Calculated properties

Formula & Symmetry & System & expt. & Theory & Remark & Result \\
\hline
WPtS4 & P-6m2 & -2% biaxial strain in the (0001) plane & - & PBE+D3(BJ) & - & relative change in the (0001) interplanar spacing 1.324 % \\
hexagonal ZrSeTe & P-6m2, #187 & using the MoSeTe cell parameters & - & revTPSS & - & calculated band gap 0.00 eV \\
Pd & Fm-3m & - & C44 = 71.37 GPa (single crystal, 293 K, ultrasonic), Poisson's ratio = 0.39 (fcc), longitudinal speed of sound = 4540 m/s (fcc, 293 K), transverse speed of sound = 2.005 km/s (cubic, 0 K), Debye temperature = 267 K & AM05 & - & stiffness matrix element C44 81.15 GPa; ν_H 0.375; longitudinal wave velocity of the polycrystalline aggregate 4.813 km s⁻¹; shear sound speed (polycrystalline) 2.149 km s⁻¹; θ_D^el 295.8 K \\
InAlO3 & P63/mmc & - & - & GW (G0W0@PBE) & - & calculated band gap 3.79 eV \\
orthorhombic SrPb & Cmcm, #63 & - & a = 5.018, b = 12.23, c = 4.648 Å (diffraction, on the paper's own axes) & r2SCAN & - & lattice constant a 5.115 Å; b lattice parameter 12.22 Å; unit-cell edge length c 4.680 Å; mass density 6.693 g/cm³; average nearest-neighbor distance 3.291 Å \\
tetragonal FeCo2PtNi4 & P-4m2, #115 & - & - & PBEsol & - & heat of formation -0.04 eV per atom \\
rhombohedral IrCoSi4 & R-3m, #166 & - & - & LDA & doubtful: it includes the strain energy of another functional's geometry & heat of formation -0.55 eV per atom \\
Mg2ZnCl6 & C2/m & - & - & PET-OMAD-S+D3(BJ) (machine-learned potential) & - & shear modulus (VRH average) 13.89 GPa; modulus of elasticity (Hill average) 35.41 GPa; ν_H 0.274 \\
hexagonal Pt4GePb & P-6m2, #187 & - & - & r2SCAN & - & heat of formation -0.01 eV per atom \\
CaTi2O5 & Pmmn & at 5 GPa & - & GFN1-xTB (tight binding) & doubtful: it relaxed to a cell whose proportions differ from the given one's by over 8% & m_h* (harmonic average over directions) 1.968 m_0 \\
MgI2 & P63mc & - & - & LDA (VWN) & - & calculated band gap 3.22 eV \\
monoclinic Ag3Cu5O4 & C2, #5 & - & - & PBEsol & - & heat of formation -0.30 eV per atom \\